{"compound": "Be₂LiF₅", "space_group": "C2", "method": "r2SCAN+rVV10", "remark": "without LO-TO splitting", "highest zone-center phonon frequency [cm-1]": 1003}
{"compound": "zirconium nitride fluoride", "space_group": "P2₁/c", "method": "HSE06", "remark": "without LO-TO splitting", "highest zone-center phonon frequency [cm-1]": 822}
{"compound": "Ba2IrTaO6", "space_group": "Fm-3m", "method": "r2SCAN+rVV10", "remark": "without LO-TO splitting", "highest zone-center phonon frequency [cm-1]": 819}
{"compound": "Be₂SiSe₄", "space_group": "I4̄", "method": "r2SCAN", "remark": "without LO-TO splitting", "highest zone-center phonon frequency [cm-1]": 550}
{"compound": "IrTiP", "space_group": "F4̄3m", "method": "r2SCAN", "remark": "without LO-TO splitting", "highest zone-center phonon frequency [cm-1]": 292}
{"compound": "KNaN₆", "space_group": "P4/mcc", "method": "PBEsol", "remark": "without LO-TO splitting", "highest zone-center phonon frequency [cm-1]": 2128}
{"compound": "GeI2", "space_group": "P63mc", "method": "r2SCAN+rVV10", "remark": "without LO-TO splitting", "highest zone-center phonon frequency [cm-1]": 189}
{"compound": "GaBe₂CuS₄", "space_group": "I4̄2m", "method": "r2SCAN", "remark": "without LO-TO splitting", "highest zone-center phonon frequency [cm-1]": 558}
{"compound": "wurtzite lithium fluoride", "space_group": "P6₃mc", "method": "r2SCAN", "remark": "without LO-TO splitting", "highest zone-center phonon frequency [cm-1]": 547, "observed": "LiF (Fm-3m): highest zone-centre phonon 305.2 cm⁻¹"}
{"compound": "yttrium metaborate", "space_group": "Pbcn", "method": "r2SCAN+rVV10", "remark": "without LO-TO splitting", "highest zone-center phonon frequency [cm-1]": 1560}
{"compound": "CsNbMoO6", "space_group": "Ima2", "method": "r2SCAN", "remark": "without LO-TO splitting", "highest zone-center phonon frequency [cm-1]": 921}
{"compound": "holmium aluminum borate", "space_group": "R32", "method": "r2SCAN", "remark": "without LO-TO splitting", "highest zone-center phonon frequency [cm-1]": 1348}